First-principles data

Sr2ZnN2 (space group I4/mmm, tetragonal) ((001) in-plane biaxial strain of +2.25%) was studied in PET-MAD-S 1.6 (machine-learned potential), where its cell volume per atom equals 20 Å³/atom. Experiment gives unstrained Sr2ZnN2 (I4/mmm) a volume of 19.24 Å³/atom (diffraction).

Within GGA-PBEsol, blue gold (AuIn2) (+1% strain applied along the [001] axis) is found to have a phonon contribution to the basal-plane electrical resistivity at room temperature of 7.908 μΩ cm, a ρc (phonon-limited, 300 K) of 7.646 μΩ cm, a dimensionless electron–phonon coupling λel-ph of 0.396 and an electron mean free path at room temperature of 15.24 nm. Measurements on unstrained AuIn2 (Fm-3m) find a resistivity of 6.3 μΩ cm (273 K).

Within GGA-PBEsol, Ta3Ru2W (space group P4/mmm, tetragonal) is found to have a density of states within about 0.2 eV of the Fermi energy of 0.648 states/eV per atom, a G_Hill of 93.74 GPa, a VRH-averaged elastic modulus E of 251.9 GPa, a C11 of 375.4 GPa, a C12 of 246.4 GPa and a C13 of 187.3 GPa.

HfC (space group Fm-3m, cubic) (constrained to the TaC lattice) was studied in SCAN, where its density of states within about 0.2 eV of the Fermi energy equals 0.122 states/eV per atom.